According to r2SCAN, Rb$_3$NpF$_6$ (space group C2, #5) has a local magnetic moment on Np of 3.40 Bohr magnetons.
At the r2SCAN+rVV10 level, LaSiBi (space group Cmcm, #63) shows an E$_{form}$ of -0.74 eV/atom.
According to r2SCAN, CrMn (space group Imma, #74) has an atomic volume of 14.2 Å^3/atom.
At the r2SCAN+rVV10 level, Fr$_2$TlAsCl$_6$ (space group Fm-3m, #225) shows a density of states effective mass for electrons of 1.2 m₀, a N$_C$ (300 K) of 3.3e+19 cm^-3, a spacing of the two lowest CBs of 0.00 eV, a hole mass of 0.16 m₀, a density of states effective mass of holes of 0.15 m₀ and an effective valence band density of states (300 K) of 1.5e+18 cm^-3.
At the r2SCAN+U+rVV10 level, NaCrGe2Cl8 (space group P-1) shows a J$_s$ of 0.12 T.
At the r2SCAN level, the 99Ru Mössbauer spectrum of Y$_5$Ru$_4$Si$_{14}$ (space group P2$_1$/c, #14) shows a ⟨δ⟩ relative to Ru metal of -0.21 mm/s.
According to r2SCAN+rVV10, C19H14N2 (space group P-1) has a slope of E$_g$ versus pressure of -133 meV/GPa, a theoretical dE_g/d ln V of 1.53 eV, a theoretical logarithmic volume derivative of the minimum direct bandgap of 1.57 eV and a bulk modulus of 11.5 GPa.
At the r2SCAN+rVV10 level, Sn2AsSe (space group R-3m) shows an ε$_2$^inter(3 eV) of 20 and an ε$_2$^inter(5 eV) of 3.5.
According to r2SCAN, MoB$_2$O$_6$ (space group C2, #5) has an E$_{form}$ of -2.26 eV/atom.
According to r2SCAN+U, Tl$_2$Ni$_2$TeO$_6$ (space group C2/m, #12) has a V$_{zz}$ at the Tl nucleus of -7.99 ×10²¹ V/m², an electric field gradient asymmetry η at the thallium nucleus of 0.25, a V$_{zz}$ at the Ni nucleus of 0.51 ×10²¹ V/m², an electric field gradient asymmetry η at the nickel nucleus of 0.28, an abs(C$_Q$) for Ni of 2.02 MHz and a max. NQR freq. (Ni) of 1.02 MHz.
According to r2SCAN+U, MgMn$_2$Sb$_4$O$_{12}$ (space group P1, #1) has a conduction-band effective mass of 1.00 m₀.
According to r2SCAN, ThMgSi$_2$ (space group I4$_1$/amd, #141) has a Fermi-level DOS including spin-orbit effects of 0.59 per eV per atom.
According to r2SCAN+rVV10 shifted to the HSE06 gap, Rb$_2$PbCd$_2$Te$_4$ (space group C2/m, #12) has a theoretical absorption onset relative to the band gap of 0.55 eV, a direct absorption onset at α = 10 μm⁻¹ of 2.92 eV, an absorption coefficient at 589 nm from direct transitions of 0.051 per μm and a theoretical maximum power conversion efficiency of a 0.5 μm thick solar cell from direct absorption of 11.7 %.
According to r2SCAN, Cs$_3$(HPO$_4$)(H$_2$PO$_4$) (space group Cm, #8) has an E$_{form}$ of -2.09 eV/atom.
According to r2SCAN + SOC, Tl3Y3SnS8 (space group R-3m) has a r2SCAN E$_g$ w/ SOC of 0.26 eV.
According to r2SCAN, YTaGe (space group I4/mmm, #139) has a Fermi-level DOS including spin-orbit effects of 0.53 per eV per atom.
At the r2SCAN level, Mn2NbGa (space group Fm-3m) shows a net spin moment of 1.39 μB/atom.
According to r2SCAN+rVV10 shifted to the HSE06 gap, CsRbNbI$_6$ (space group C2, #5) has a theoretical absorption onset relative to the band gap of 0.13 eV, a direct absorption onset at α = 10 μm⁻¹ of 2.22 eV, an absorption coefficient at 589 nm from direct transitions of 2.3 per μm and a theoretical maximum power conversion efficiency of a 0.5 μm thick solar cell from direct absorption of 24.3 %.
At the r2SCAN level, YCu$_2$GaAl (space group P4/nmm, #129) shows a bulk elastic modulus of 105 GPa.
According to r2SCAN, Y$_2$Mn$_4$Ga$_3$C$_3$ (space group C2, #5) has a plasma energy of 1.91 eV, a √⟨v_F²⟩ of 2.42 ×10⁵ m/s, a product of resistivity and mean free path of 36.6 ×10⁻¹⁶ Ω m², a min. plasma freq. of 1.11 eV, a highest plasma frequency ω$_p$ in any direction of 2.20 eV and an electrical resistivity times electron mean free path (ρ·λ) for transport along the best axis of 28.7 ×10⁻¹⁶ Ω m².
At the r2SCAN level, RbKNaF4 (space group Cmc21) shows a net spin moment of 0.00 μB/atom.
At the r2SCAN level, MgTi$_4$S$_8$ (space group C2/m, #12) shows an ε$_2$^inter(3 eV) of 3.5 and an ε$_2$^inter(5 eV) of 8.8.
At the r2SCAN level, delafossite CuAlO$_2$ (space group R-3m, #166) shows a density of states effective mass for electrons of 0.87 m₀, a N$_C$ (300 K) of 2e+19 cm^-3, a spacing of the two lowest CBs of 4.42 eV, a hole mass of 2.4 m₀, a density of states effective mass of holes of 18 m₀ and an effective valence band density of states (300 K) of 1.8e+21 cm^-3. As measured, it has a hole mass of 0.6 m_e (delafossite 3R, single crystal, in the basal plane, 300 K, ARPES).
According to r2SCAN, Sc$_2$Sb (space group P4/nmm, #129) has an ε$_2$^inter(0.5 eV) of 29, an ε$_2$^inter(0.75 eV) of 22, an ε$_2$^inter(1 eV) of 18, an ε$_2$^inter(1.25 eV) of 16, an ε$_2$^inter(1.5 eV) of 15 and an ε$_2$^inter(2 eV) of 11.